Simulation summary

Task: estimate the PBEsol result for Ti5Ir (space group Cmmm).
Answer: wavenumber of the lowest-lying optical phonon at the Brillouin zone centre (negative if imaginary) 99.42 cm^-1

Q: What does r2SCAN+rVV10 give for Fe7Al2 (space group P-3m1, #164) (biaxially strained by +1.2% in the (0001) plane)?
A: The average DOS within approximately ±0.2 eV of the Fermi level is 0.499 states/eV per atom, the DOS spin polarization near E_F is -40.49 % and the maximum spin magnetic moment on a single atom is 2.636 μ_B.

Q: What does PBEsol+DMFT give for NiAl4Si (space group P4/mmm, #123)?
A: The computed energy band gap is 0.00 eV.

Task: estimate the r2SCAN+SOC result for MgPt2In (space group I4/mmm, #139).
Answer: average DOS within approximately ±0.2 eV of the Fermi level 0.228 states/eV per atom and average electron speed at the Fermi level 10.45 10⁵ m/s

Q: What does PBEsol give for InGa2P2Sb (space group Imm2, #44) (-2.25% uniaxial deformation along [010], cell otherwise fixed)?
A: The wavenumber of the lowest-lying optical phonon at the Brillouin zone centre (negative if imaginary) is 37.69 cm^-1.

Task: estimate the HSE06 result for Zr6Sn2O (space group Fm-3m).
Answer: average DOS within approximately ±0.2 eV of the Fermi level 0.893 states/eV per atom

Task: estimate the LDA result for Ca2Rh3Ni (space group R-3m, #166) (uniaxially strained by +2% along [1-100]).
Answer: average DOS within approximately ±0.2 eV of the Fermi level 0.933 states/eV per atom

Task: estimate the PBEsol result for Hg5S2SeTe2 (space group C2/m, #12) (in the Sn5S2SeTe2 lattice).
Answer: average DOS within approximately ±0.2 eV of the Fermi level 0.399 states/eV per atom

Task: estimate the WC result for CdTe (biaxially strained by -1% in the (111) plane).
Answer: atomic volume 33.5 A^3/atom
As measured, unstrained CdTe (F-43m) has a volume of 34.01 Å³/atom (diffraction).

Task: estimate the BLYP result for KTlPbI4 (space group Cm, #8).
Answer: CBM effective mass 0.58 m0

Task: estimate the r²SCAN result for Y6P3TeS2 (space group C2/m, #12) ([100], [010] shear strain component = +2.25%).
Answer: wavenumber of the lowest-lying optical phonon at the Brillouin zone centre (negative if imaginary) 98.28 cm^-1

Task: estimate the PBEsol result for Cs5AuO2S (space group P4/mmm).
Answer: ΔH_f -1.04 eV/atom

Task: estimate the SevenNet-0 (machine-learned potential) result for Zr4RuPd (space group P4/mmm, #123).
Answer: bulk modulus B_0 123 GPa

Q: What does HSE06@PBE give for rock salt NaBr (space group Fm-3m, #225) (external pressure of 1.5 GPa)?
A: The computed smallest direct gap is 5.525 eV.
When NaBr (NaCl structure, Fm-3m) at ambient pressure is measured, the band gap is 7.5 eV (approximate value).

Task: estimate the HISS result for Sr3VPO8 (space group R3m, #160).
Answer: bulk modulus B_0 94 GPa

Task: estimate the WC result for Ge5Si (space group P3m1, #156).
Answer: atomic volume 22.8 A^3/atom

Q: What does PET-OMAD-S (machine-learned potential) give for NaSbN2 (space group R-3m, #166)?
A: The elastic modulus C44 is 40.54 GPa, the ν_H is 0.220, the polycrystalline longitudinal elastic wave velocity v_l is 5.934 km/s, the polycrystalline transverse sound velocity is 3.554 km/s and the θ_D^el is 502.9 K.

Q: What does optB86b-vdW give for LiAu2SbS4 (space group I-4, #82)?
A: The atomic volume is 22.9 A^3/atom.

Q: What does optPBE-vdW give for BaSrF2 (space group C2/m, #12)?
A: The atomic volume is 28.9 A^3/atom.

Q: What does r²SCAN give for Mg4CuGa (space group I422, #97)?
A: The ΔH_f is -0.11 eV/atom.

Task: estimate the MACE-MPA-0 (machine-learned potential) result for LaHfAs2 (space group R-3m, #166).
Answer: isotropic shear modulus μ (Hill approximation) 55.86 GPa, E_VRH 138.7 GPa, elastic modulus C11 155.7 GPa, elastic modulus C12 44.99 GPa, elastic modulus C13 64.14 GPa and elastic modulus C33 148.1 GPa

Task: estimate the r²SCAN result for LaMnCoP2 (space group I-4m2, #119) (in the SrMnCoP2 lattice).
Answer: average DOS within approximately ±0.2 eV of the Fermi level 0.749 states/eV per atom

Q: What does EV93 give for PbBe4SSe4 (space group I-4m2, #119) (remark: doubtful)?
A: The orientationally averaged effective hole mass (harmonic average) is 0.497 m0.

Task: estimate the SevenNet-0+D3(BJ) (machine-learned potential) result for Bi3SbS3Te3 (space group Pm, #6).
Answer: wavenumber of the lowest-lying optical phonon at the Brillouin zone centre (negative if imaginary) -28.92 cm^-1